cubic Sr₂FeNbO₆ [Fm3̄m, no. 225] / WC (remark: not the ground state; doubtful: the run may have ended in a false, metastable or unconverged electronic or spin state) / electronic density of states near the Fermi level (within about 0.4 eV): 0.436 states/eV per atom / spin polarization near the Fermi level: -45.75 % / largest atomic spin magnetic moment: 1.355 μB
Y4Te5Se3 [Fmm2] / r2SCAN / electronic density of states near the Fermi level (within about 0.4 eV): 0.160 states/eV per atom / highest zone-center phonon frequency of the computed cell: 179.9 cm^-1
orthorhombic La₂NiPdMn₂Ge₄ [C222, no. 21] / HSE06 / electronic density of states near the Fermi level (within about 0.4 eV): 0.263 states/eV per atom / spin polarization near the Fermi level: 7.35 % / largest atomic spin magnetic moment: 4.222 μB
monoclinic PdPtAg₁₀ [C2/m, no. 12] / rVV10 / electronic density of states near the Fermi level (within about 0.4 eV): 0.276 states/eV per atom
MoPd3 [P63/mmc] / LDA / electronic density of states near the Fermi level (within about 0.4 eV): 0.952 states/eV per atom
orthorhombic V₆CN₅ [Amm2, no. 38] / HSE06 / electronic density of states near the Fermi level (within about 0.4 eV): 0.121 states/eV per atom
orthorhombic AlCoRhNi [Pmmm, no. 47] / optB88-vdW / electronic density of states near the Fermi level (within about 0.4 eV): 1.310 states/eV per atom / spin polarization near the Fermi level: -33.52 % / largest atomic spin magnetic moment: 1.186 μB
tetragonal Au₄Al [I4/m, no. 87] / optPBE-vdW / electronic density of states near the Fermi level (within about 0.4 eV): 0.296 states/eV per atom
orthorhombic Al₃BP₃Sb [Pmm2, no. 25] / PBEsol / electronic density of states near the Fermi level (within about 0.4 eV): 0.112 states/eV per atom
monoclinic Ca₂AlF₈ [C2/m, no. 12], under +4.5% shear between [100] and [010] / MVS / electronic density of states near the Fermi level (within about 0.4 eV): 1.076 states/eV per atom
trigonal Ti₄SnS₅Se₅ [P3m1, no. 156] / r²SCAN+rVV10 / electronic density of states near the Fermi level (within about 0.4 eV): 0.263 states/eV per atom
MnPd3 [R-3m] / PBEsol / electronic density of states near the Fermi level (within about 0.4 eV): 1.029 states/eV per atom / spin polarization near the Fermi level: 14.40 % / largest atomic spin magnetic moment: 3.909 μB; vs observed: MnPd3 (I4/mmm): ordered moment 4 μB (powder, for Mn, neutron diffraction)
monoclinic HfNbSi₂O₇ [C2, no. 5], same cell size and shape as HfVSi₂O₇ / TM / electronic density of states near the Fermi level (within about 0.4 eV): 0.403 states/eV per atom
orthorhombic Fe₂AlB₂ [Cmmm, no. 65] / TPSS / electronic density of states near the Fermi level (within about 0.4 eV): 0.351 states/eV per atom / spin polarization near the Fermi level: -3.33 % / largest atomic spin magnetic moment: 1.406 μB; vs observed: ordered moment 1 μB (orthorhombic AlFe2B2 type, powder, for Fe, magnetometry)
CaGa2 [P63/mmc] / BEEF-vdW / electronic density of states near the Fermi level (within about 0.4 eV): 0.177 states/eV per atom
trigonal Pt₉AlGa₂ [P3̄m1, no. 164] / PBEsol / electronic density of states near the Fermi level (within about 0.4 eV): 0.580 states/eV per atom / Hill-averaged shear modulus GH: 99.02 GPa / Hill-averaged Young's modulus: 262.5 GPa / highest zone-center phonon frequency of the computed cell: 237.9 cm^-1 / formation energy referenced to the Pm3̄m phases of Pt₃Al and Pt₃Ga: 0.433 meV per atom / Hill-averaged Poisson ratio: 0.325
Ca8AgAu3 [P422] / r2SCAN (remark: doubtful) / electronic density of states near the Fermi level (within about 0.4 eV): 0.700 states/eV per atom
tetragonal MnAl₂ [P4/mmm, no. 123] / r2SCAN / electronic density of states near the Fermi level (within about 0.4 eV): 0.481 states/eV per atom / spin polarization near the Fermi level: -32.88 % / highest zone-center phonon frequency of the computed cell: 398.8 cm^-1 / largest atomic spin magnetic moment: 2.275 μB
TaVIr6Al4 [I4/mmm] / HSE06 / electronic density of states near the Fermi level (within about 0.4 eV): 0.252 states/eV per atom / highest zone-center phonon frequency of the computed cell: 406.5 cm^-1 / formation energy referenced to the P4/mmm phases of TaIr₃Al₂ and VIr₃Al₂: -16.34 meV per atom
Pt2AgGa [P4/mmm] / vdW-DF3-opt2 / electronic density of states near the Fermi level (within about 0.4 eV): 0.254 states/eV per atom
orthorhombic CuBiTiS₄ [Imma, no. 74] / PBEsol / electronic density of states near the Fermi level (within about 0.4 eV): 0.188 states/eV per atom / Hill-averaged shear modulus GH: 34.71 GPa / Hill-averaged Young's modulus: 90.77 GPa / Hill-averaged Poisson ratio: 0.307 / longitudinal sound speed in the polycrystalline material: 4.862 km s⁻¹ / speed of sound (shear waves, polycrystal): 2.563 km s⁻¹
orthorhombic Ba₃Sr₃Zn₂ [Immm, no. 71] / r²SCAN+SOC / electronic density of states near the Fermi level (within about 0.4 eV): 1.028 states/eV per atom / formation energy referenced to the P4/mmm phases of Sr₃Zn and Ba₃Zn: -0.861 meV per atom
hexagonal Re₃N [P6̄m2, no. 187] / r²SCAN+rVV10 / electronic density of states near the Fermi level (within about 0.4 eV): 0.415 states/eV per atom
HfTiWCu [Imm2] / HSE06 / electronic density of states near the Fermi level (within about 0.4 eV): 0.592 states/eV per atom
orthorhombic VS [Pnma, no. 62] / rev-vdW-DF2 / electronic density of states near the Fermi level (within about 0.4 eV): 0.880 states/eV per atom
BaSr2ZrAl2O9 [P-3m1], +1% biaxial strain in the (0001) plane / PBEsol / electronic density of states near the Fermi level (within about 0.4 eV): 0.635 states/eV per atom / energy relative to the unstrained structure: 2.195 meV per atom / average in-plane stress (tensile positive): 2.836 GPa
orthorhombic Zr₂AgIn [Cmmm, no. 65] / WC / electronic density of states near the Fermi level (within about 0.4 eV): 0.807 states/eV per atom
In4NSb3 [Pmm2] / GAM / electronic density of states near the Fermi level (within about 0.4 eV): 0.196 states/eV per atom
monoclinic CrAu₄ [C2/m, no. 12], under biaxial strain of +4.5% in the (001) plane, other dimensions fixed / LDA / electronic density of states near the Fermi level (within about 0.4 eV): 0.535 states/eV per atom / largest atomic spin magnetic moment: 3.530 μB; vs observed: unstrained CrAu4 (Au4X structure, I4/m): ordered moment 3.2 μB (for Cr, literature magnetic measurement)
tetragonal HfZrTa₂V₄Ge₄ [I4mm, no. 107] / WC / electronic density of states near the Fermi level (within about 0.4 eV): 0.502 states/eV per atom
SnPbGe3Si3 [Pm] / HSE12s+SOC / electronic density of states near the Fermi level (within about 0.4 eV): 0.035 states/eV per atom / formation energy referenced to the Pm phases of Sn₂Ge₃Si₃ and Pb₂Ge₃Si₃: -0.893 meV per atom
CaCd2GaAl [C2] / r²SCAN+D3(BJ)-ATM / electronic density of states near the Fermi level (within about 0.4 eV): 0.317 states/eV per atom